cubic Y2O3 (space group Ia-3) by r2SCAN+U ΔSCF, scaled to measurement -> estimated E_abs (Ce³⁺, lowest 4f→5d) 2.46 eV
Li10BaLa4Al4SiO20 (space group Cm) by PBEsol ΔSCF, scaled to measurement -> estimated E_abs (Ce³⁺, lowest 4f→5d) 3.10 eV
LiGd2SiB3O10 (space group P-1, no. 2) by r2SCAN+U ΔSCF, scaled to measurement -> estimated E_abs (Ce³⁺, lowest 4f→5d) 3.39 eV
SrAl12O19 (space group P63/mmc, no. 194) by PBEsol ΔSCF, scaled to measurement -> estimated E_abs (Ce³⁺, lowest 4f→5d) 4.87 eV
NaGdSi2N4 (space group Pca21, no. 29) by r2SCAN+U ΔSCF, scaled to measurement -> estimated E_abs (Ce³⁺, lowest 4f→5d) 2.68 eV
Rb2GdScO4 (space group P2/c, no. 13) by r2SCAN+U ΔSCF, scaled to measurement -> estimated E_abs (Ce³⁺, lowest 4f→5d) 2.03 eV
Ca2SiS4 (space group P21/m) by PBEsol ΔSCF, scaled to measurement -> estimated E_abs (Ce³⁺, lowest 4f→5d) 3.02 eV
YAl3S6 (space group P4/ncc) by r2SCAN+U ΔSCF, scaled to measurement -> estimated E_abs (Ce³⁺, lowest 4f→5d) 3.13 eV
Y7H2O7F5 (space group R3, no. 146) by r2SCAN+U ΔSCF, scaled to measurement -> estimated E_abs (Ce³⁺, lowest 4f→5d) 2.61 eV
KLiGdF5 (space group P21/c, no. 14) by PBEsol ΔSCF, scaled to measurement -> estimated E_abs (Ce³⁺, lowest 4f→5d) 4.13 eV
LaGdCl6 (space group R3) by r2SCAN+U ΔSCF, scaled to measurement -> estimated E_abs (Ce³⁺, lowest 4f→5d) 3.65 eV
Li4La2BeSiO8 (space group P-42m, no. 111) by PBEsol ΔSCF, scaled to measurement -> estimated E_abs (Ce³⁺, lowest 4f→5d) 3.07 eV